{"compound": "perovskite KO3Ta", "system": "[001], [110] shear strain component = +2.4%", "method": "DFT-r2SCAN", "mean NN distance [Å]": 2.156, "shortest O nearest-neighbour distance [Å]": 1.995, "longest O bond length in the first coordination shell [Å]": 1.995}
{"compound": "Ga5InP3Sb3", "space_group": "#156", "system": "at the lattice parameters of InGa5P3As3", "method": "HISS", "calculated band gap [eV]": 0.00}
{"compound": "ordered Mg0.5Zn0.5InF3", "space_group": "#225", "method": "DFT-HSE06", "crystal density [g cm⁻³]": 5.122, "mean NN distance [Å]": 2.221, "lattice parameter a [Å]": 8.252, "average bond length from In to its 12 closest atoms [Å]": 2.918}
{"compound": "aluminum vanadium oxide AlVO4", "space_group": "#63", "method": "PBEsol+DMFT", "largest paramagnetic-state d-shell local moment at long times [μB]": 0.000, "max. d-shell μ_inst [μB]": 1.475}
{"compound": "AlGaMgS2SeTe", "space_group": "#1", "system": "(001) plane strained biaxially by +1.6%", "method": "HSE12", "calculated band gap [eV]": 3.26}
{"compound": "ordered Ca0.5Sr0.5S0.5Te0.5", "space_group": "#160", "method": "DFT-PBEsol", "static dielectric constant κ": 12.4}
{"compound": "scandium tantalum oxide ScTaO4", "space_group": "#109", "system": "at the lattice parameters of IrTaO4", "method": "DFT-PBEsol", "remark": "without LO-TO splitting", "highest optical phonon frequency at Γ [cm^-1]": 872}
{"compound": "potassium gallium oxide KGaO2", "space_group": "#194", "system": "at the lattice parameters of KScO2", "method": "HISS", "calculated minimum direct band gap [eV]": 4.917}
{"compound": "Cl6CsLiTe", "space_group": "#149", "system": "at 8 GPa", "method": "r²SCAN+D4", "remark": "without LO-TO splitting", "highest optical phonon frequency at Γ [cm^-1]": 386}
{"compound": "PbVO2H", "space_group": "P4/mmm", "system": "on the lattice of BaVO2H", "method": "WC", "net magnetization [μ_B/atom]": 0.36}
{"compound": "ordered HgS0.25Se0.75", "space_group": "#8", "system": "at the lattice parameters of Cd4SSe3", "method": "DFT-r2SCAN", "mean NN distance [Å]": 2.604, "average Hg-site bond length (4 nearest neighbors) [Å]": 2.630}
{"compound": "ordered Rb0.75K0.25BrF", "space_group": "#38", "method": "optB88-vdW", "mean atomic volume [A^3/atom]": 25.8}
{"compound": "SSeTi", "space_group": "#186", "method": "r²SCAN+D3(BJ)", "calculated band gap [eV]": 0.00}
{"compound": "FeVO4", "space_group": "F222", "system": "on the lattice of FeNbO4", "experiment": "unstrained FeVO4 (P-1): ordered moment 4.51 μB (for Fe, the largest of three sites, along the ellipse's major axis, at 2 K, by neutron diffraction)", "method": "DFT-PBEsol", "DOS near EF (about ±0.4 eV) [states/eV per atom]": 0.275, "highest phonon frequency at q = 0 for the cell used in the calculation [cm^-1]": 676.4, "maximum local spin moment [μB]": 3.627}
{"compound": "Cs2Na2CdP2", "space_group": "R-3m", "method": "DFT-PBEsol", "elastic stiffness constant C13 [GPa]": 11.93, "elastic stiffness constant C33 [GPa]": 25.95, "elastic stiffness constant C44 [GPa]": 3.75, "isotropic Poisson ratio (VRH)": 0.364, "polycrystalline longitudinal sound velocity [km s⁻¹]": 2.626, "polycrystalline transverse sound velocity [km s⁻¹]": 1.215}
{"compound": "sodium cadmium indium sulfide NaCd2InS4", "space_group": "#121", "method": "DFT-PBEsol", "reciprocal of the direction-averaged inverse hole effective mass [mₑ]": 0.441, "GH [GPa]": 13.14, "polycrystalline Young's modulus (Hill) [GPa]": 36.15, "elastic stiffness constant C11 [GPa]": 61.78, "elastic stiffness constant C12 [GPa]": 43.27, "elastic stiffness constant C13 [GPa]": 43.55}
{"compound": "NbTiCN", "space_group": "R3m", "system": "at 7.5 GPa", "method": "DFT-HSE06", "mean atomic volume [A^3/atom]": 10.0}
{"compound": "ordered PtS0.5Se0.5", "space_group": "#115", "system": "-3% [110] uniaxial strain, lateral dimensions fixed", "method": "DFT-PBEsol", "calculated minimum direct band gap [eV]": 0.304}
{"compound": "scandium nickel silicide ScNi2Si2", "space_group": "#139", "method": "SevenNet-0 (machine-learned potential)", "mean atomic volume [A^3/atom]": 13.9}
{"compound": "intermetallic ScMn3Pb2", "space_group": "#164", "method": "PBEsol+SOC", "remark": "not the ground state", "DOS near EF (about ±0.4 eV) [states/eV per atom]": 0.925, "maximum local spin moment [μB]": 2.258, "highest atom-resolved orbital moment mL in absolute value [μB]": 0.025}
{"compound": "yttrium oxide Y6O", "space_group": "#162", "system": "at the lattice parameters of Sc6O", "method": "DFT-PBEsol", "300 K lattice-scattering resistivity in the basal plane [μΩ·cm]": 98.30, "phonon-limited electrical resistivity ρc at 300 K [μΩ·cm]": 67.48, "electron-phonon coupling constant λ": 0.841, "conduction-electron mean free path at 300 K [nm]": 1.678}
{"compound": "Ba2Br3H3O3Sr", "space_group": "#146", "system": "uniaxial strain ∥ [11-20]: +1%", "method": "r²SCAN+D3(BJ)", "⟨ε∞⟩": 3.026, "orientationally averaged refractive index in the long-wavelength limit": 1.740}
{"compound": "LiAgAl2S4", "space_group": "I-4", "system": "on the lattice of LiAgAl2Se4", "method": "PET-MAD-S 1.6 (machine-learned potential)", "lowest Γ-point phonon frequency excluding acoustic modes (imaginary reported as negative) [cm^-1]": 53.96}
{"compound": "Cs2O6TeTi", "space_group": "#225", "method": "DFT-PBEsol", "lowest Γ-point phonon frequency excluding acoustic modes (imaginary reported as negative) [cm^-1]": -134.1, "absorption edge at α = 10 μm⁻¹ [eV]": 1.908, "reflectance at 589 nm [%]": 27.20, "absorption index k at 589 nm": 0.601, "signed birefringence (nε − nω)": 0.000}